formula & space group & case & functional & remark & electron affinity [eV] & expt. \\
\hline
Ge₂Sc₂SeTe₄ & Cm, no. 8 & (010) facet, d_slab = 5.8 Å & DFT-PBEsol & - & 3.80 & - \\
ordered Mg₀.₅Cd₀.₂₅Zn₀.₂₅S & R-3m, no. 166 & (11-20) facet, d_slab = 7.4 Å & LAK & - & 3.91 & - \\
RuAs4 & P21/c & (010) surface, 10.2 Å film & DFT-HSE06 & doubtful: the step to a band edge, which was taken from another method's bands, may not hold here & 4.48 & - \\
YLaO₃ & - & (010) thin film, thickness: approx. 8 Å, indexing: ordered cell & DFT (LDA) & - & 1.65 & - \\
Na₂HF & P4/mmm, no. 123 & (110) facet, d_slab = 9.4 Å & DFT-PBEsol & - & 0.69 & - \\
ordered Sn₀.₅Si₀.₅O₂ & I-4, no. 82 & (100) facet, d_slab = 7.9 Å & DFT-PBEsol & - & 5.41 & - \\
SnGe₅ & Imm2, no. 44 & (010) facet, H-terminated 12.4 Å slab & DFT-PBEsol & - & 3.94 & - \\
In₃PAsSb & Cm, no. 8 & (010) facet, d_slab = 8.7 Å & DFT-r2SCAN & - & 3.83 & - \\
CaSO₄ & F-43m, no. 216 & (110) facet, d_slab = 9.0 Å & DFT-PBE & - & 2.58 & - \\
chalcopyrite BeSiN₂ & I-42d, no. 122 & (110) facet, d_slab = 10.1 Å & DFT-PBE & - & 3.70 & - \\
tetragonal perovskite HfSrO₃ & - & (100) facet, d_slab = 8.7 Å & DFT-PBEsol & - & 2.02 & - \\
SnBiSbTe4 & R3m & sheet, 1 layer & DFT-HSE06 & doubtful & 4.22 & - \\
ScSb₃SeTe₅ & Cm, no. 8 & 2D form, 2L & PBE+D3(BJ) & doubtful & 4.02 & - \\
ordered Ba₀.₅Ca₀.₅ZrO₃ & Imm2, no. 44 & (100) facet, d_slab = 11.7 Å & DFT-PBEsol & - & 1.70 & - \\
MoSeTe & R3m, no. 160 & 2D form, 3L & PBE+D3(BJ) & doubtful & 3.43 & - \\
Cd₃Se₂Te & P3m1, no. 156 & (11-20) facet, d_slab = 4.4 Å & HSEsol & - & 3.44 & - \\
wurtzite InAs & P6₃mc, no. 186 & (10-10) facet, d_slab = 7.5 Å & DFT-PBEsol & - & 4.13 & InAs (F-43m): electron affinity = 4.9 eV \\
B₂AsSb & R3m, no. 160 & (11-20) facet, d_slab = 8.9 Å & WC & - & 4.67 & - \\
ZrSeTe & R3m, no. 160 & 2D form, 1L & DFT-PBE & doubtful & 5.15 & - \\
Al₃NP₂ & P3m1, no. 156 & (11-20) facet, d_slab = 7.2 Å & DFT-HSE06 & - & 3.69 & - \\
ordered Rb₀.₅K₀.₅LaTe₂ & C2/m, no. 12 & (010) facet, d_slab = 7.1 Å & vdW-DF-cx & - & 2.74 & - \\
LuOF & R-3m & (0001) surface, 12.4 Å film & DFT-r2SCAN & - & 1.70 & - \\
β-GaSe & - & 2D form, 1L & DFT (LDA) & - & 3.96 & GaSe (phase not stated): electron affinity = 3.35 eV \\
Ga₂InP₂As & Cm, no. 8 & (010) facet, d_slab = 8.0 Å & DFT-r2SCAN & - & 3.93 & - \\
In4AlP3As2 & R3m & (11-20) surface, 6.3 Å film & DFT-PBE & - & 4.54 & - \\
HfO₂ & - & (001) thin film, ~8 Å thick, outermost Hf replaced by Ta & DFT (LDA) & - & 3.29 & - \\
SbAsI₆ & R3, no. 146 & 2D form, 2L & PBE0@PBE & doubtful & 3.39 & - \\
Bi₄Sb₂Te₃S₆ & - & 2D form & BLYP & - & 4.53 & - \\
GaIn₅N₆ & P31m, no. 157 & (10-10) facet, d_slab = 5.2 Å & r2SCAN+D3(BJ) & - & 4.65 & - \\
ordered Hf₀.₅Ti₀.₅O₂ & I-4m2, no. 119 & (100) facet, d_slab = 3.9 Å & PW91 & - & 3.57 & - \\
alumotantite (TaAlO₄) & - & (010) facet, d_slab = 5.6 Å & DFT-r2SCAN & - & 2.79 & - \\
SnPbO₂ & P4mm, no. 99 & 2D form, 1L & DFT (LDA) & doubtful & 2.10 & - \\